Simulation summary

Task: estimate the PBEsol result for a sheet of SnMoS₄ (+1.6% biaxial strain in its plane) (remark: doubtful: the gap is so narrow that the bands may be crossed or inverted).
Answer: calculated smallest valence-to-conduction band gap at the same k-point 0.309 eV

Task: estimate the r2SCAN result for AlGaS₂Te [Pmm2] (+1.5% shear strain between [100] and [001]).
Answer: calculated smallest valence-to-conduction band gap at the same k-point 2.726 eV

Q: What does HSE06 give for brannerite-type ZnV₂O₆ [C2/m] (-1% uniaxial strain along [001])?
A: The calculated smallest valence-to-conduction band gap at the same k-point is 3.643 eV and the directional harmonic mean hole mass ⟨1/mh*⟩⁻¹ is 1.202 m0.
Measurements on unstrained ZnV2O6 (C2/m) find a smallest direct gap of 2.6 eV (powder, diffuse reflectance).

Task: estimate the HSE06 result for CsRb₃Pd₂H₈ [P4̄] (at 1 GPa).
Answer: calculated smallest valence-to-conduction band gap at the same k-point 4.296 eV

Q: What does GW (G0W0 from PBEsol) give for Sr2Al2O5 [Immm]?
A: The calculated smallest valence-to-conduction band gap at the same k-point is 4.335 eV.

Q: What does WC give for ScNbO₄ [P4̄m2] (on the lattice of YNbO4)?
A: The calculated smallest valence-to-conduction band gap at the same k-point is 1.931 eV.
Measurements on unstrained ScNbO4 (monoclinic wolframite-type, P2/c) find a band gap of 4.8 eV (powder, UV-vis diffuse reflectance).

Q: What does HSE06 give for Mg₃CdN₂O [P4/mmm]?
A: The calculated smallest valence-to-conduction band gap at the same k-point is 0.454 eV, the GH is 61.48 GPa, the aggregate Young's modulus Y (VRH) is 158.4 GPa, the elastic constant C11 is 269.3 GPa, the elastic constant C12 is 13.68 GPa and the elastic constant C13 is 61.31 GPa.

Q: What does HSEsol give for SiSe₂ [I4/mcm]?
A: The calculated smallest valence-to-conduction band gap at the same k-point is 2.830 eV and the directional harmonic mean hole mass ⟨1/mh*⟩⁻¹ is 1.715 m0.

Q: What does RS-DDH give for AcInOSe2 [P4/nmm]?
A: The calculated smallest valence-to-conduction band gap at the same k-point is 2.026 eV.

Task: estimate the r2SCAN result for Mg₂MoO₅ [Cmcm] (at 15 GPa).
Answer: calculated smallest valence-to-conduction band gap at the same k-point 2.383 eV

Task: estimate the HSE06 result for Cs₃Ag₃As₂ [R3̄m].
Answer: calculated smallest valence-to-conduction band gap at the same k-point 2.117 eV

Q: What does GW (G0W0 from r²SCAN) give for Be2Mg3SSe4 [I-4m2]?
A: The calculated smallest valence-to-conduction band gap at the same k-point is 4.382 eV.

Task: estimate the rev-vdW-DF2 result for CdAg₂C₂O₆ [P3̄].
Answer: calculated smallest valence-to-conduction band gap at the same k-point 2.250 eV

Q: What does HSE06 give for brookite TiO₂ [Pbca]?
A: The calculated smallest valence-to-conduction band gap at the same k-point is 3.795 eV.
In experiments on it, the band gap is 3.2 eV (brookite, direct).

Task: estimate the r2SCAN result for LiLuO₂ [I4₁/amd] (-0.75% biaxial strain in the (110) plane).
Answer: calculated smallest valence-to-conduction band gap at the same k-point 4.771 eV

Q: What does HSE06+D3(BJ) give for Ga₂IBr [C2/m]?
A: The calculated smallest valence-to-conduction band gap at the same k-point is 1.177 eV.